In experiments on CoSi (P213) at ambient pressure, the bulk modulus is 207 GPa. At the GGA-PBEsol level, B20 CoSi (space group P213) (at 4.5 GPa) shows a bulk modulus of 263 GPa.
At the PET-OMAD-S (machine-learned potential) level, C2TaTi (space group P4/mmm) shows a bulk modulus of 271 GPa.
Experimentally, NTi (Fm-3m) has a bulk modulus of 318 GPa (rock-salt). According to r²SCAN, NTi has a bulk modulus of 296 GPa.
Measurements on Al (fcc, Fm-3m) find a bulk modulus of 76 GPa (298 K, from elastic constants). According to GGA-PBEsol, Al (space group R-3m) has a bulk modulus of 53 GPa.
At the GGA-PBEsol level, CrV3 (space group Fm-3m) shows a bulk modulus of 216 GPa.
Experiment gives K0.75Rb0.25Cl (alloy, rock salt, Fm-3m) a bulk modulus of 17.32 GPa (300 K, adiabatic, from single-crystal constants, resonance). At the PET-OMAD-S (machine-learned potential) level, Cl4K3Rb (space group Pm-3m) shows a bulk modulus of 18 GPa.
Experiment gives CsI (CsCl structure, Pm-3m) a bulk modulus of 12.8 GPa (298 K, adiabatic). At the GGA-PBEsol level, rock-salt CsI shows a bulk modulus of 10 GPa.
At the GGA-PBEsol level, Li2MgPb (space group Fm-3m) shows a bulk modulus of 32 GPa.
As measured, CHf (Fm-3m) at ambient pressure has a bulk modulus of 242 GPa (room-temperature experiment of Brown et al. 1966). According to PET-OMAD-S (machine-learned potential), rock-salt CHf (space group Fm-3m) (at 8 GPa) has a bulk modulus of 266 GPa.
According to GGA-PBEsol, GeSi (space group Pmma) has a bulk modulus of 81 GPa.
In the lab, B2Sc (P6/mmm) shows a bulk modulus of 196 GPa (powder, high-pressure X-ray diffraction). According to GGA-PBEsol, AlB2-type B2Sc (space group P6/mmm) has a bulk modulus of 200 GPa.
At the GGA-PBEsol level, C4Si3Ti (space group P-4m2) (+1% biaxial strain in the (001) plane) shows a bulk modulus of 196 GPa.